Relaxed structures from a DFT study of InAs (F-43m) with Sn on 3.12% of the As sites (5.6×10²⁰ cm⁻³); periodic array of neutral dopants, at the undoped r2SCAN+rVV10 lattice

They can include metastable forms, forms that only their symmetry keeps from distorting, and reference structures, such as a clean host or a free molecule. Many lattices were held, and may come from another functional.

A doped cell (31 As, 32 In and 1 Sn atoms), relaxed in r2SCAN on the undoped crystal's lattice:
64
Lattice="12.1647 0 0 0 12.1647 0 0 0 12.1647" pbc="T T T"
In 9.108 3.048 0.015
In 6.082 6.082 -0.001
In 12.158 6.097 0.015
In 3.048 9.108 0.015
In 9.124 9.124 -0.001
In 6.097 12.158 0.015
As 1.521 1.521 1.521
As 7.603 1.521 1.521
As 4.563 4.563 1.519
As 10.642 4.563 1.522
As 1.521 7.603 1.521
As 7.603 7.603 1.521
As 4.563 10.642 1.522
As 10.642 10.642 1.519
In 3.04 0.001 3.045
In 0.001 3.04 3.045
In 6.097 3.048 3.026
In 3.048 6.097 3.026
In 9.124 6.082 3.042
In 6.082 9.124 3.042
In 12.158 9.108 3.026
In 9.108 12.158 3.026
As 4.59 1.525 4.533
As 10.615 1.516 4.533
As 1.525 4.59 4.533
As 1.516 10.615 4.533
As 7.604 4.563 4.56
As 4.563 7.604 4.56
As 10.642 7.601 4.56
As 7.601 10.642 4.56
In 3.096 3.096 6.028
In 12.11 12.11 6.028
In 6.078 0.001 6.083
In 9.127 3.04 6.083
In 0.001 6.078 6.083
In 6.097 6.097 6.076
In 3.04 9.127 6.083
In 9.108 9.108 6.076
Sn 1.521 1.521 7.603
As 7.603 1.521 7.603
As 4.59 4.59 7.598
As 10.615 4.59 7.608
As 1.521 7.603 7.603
As 7.603 7.603 7.603
As 4.59 10.615 7.608
As 10.615 10.615 7.598
In 9.127 0.001 9.123
In 6.078 3.04 9.123
In 3.04 6.078 9.123
In 9.108 6.097 9.13
In 0.001 9.127 9.123
In 6.097 9.108 9.13
In 12.11 3.096 9.178
In 3.096 12.11 9.178
As 7.601 4.563 10.646
As 4.563 7.601 10.646
As 10.642 7.604 10.646
As 7.604 10.642 10.646
As 4.59 1.516 10.673
As 10.615 1.525 10.673
As 1.516 4.59 10.673
As 1.525 10.615 10.673
In 0.001 0.001 12.161
In 3.04 3.04 12.161
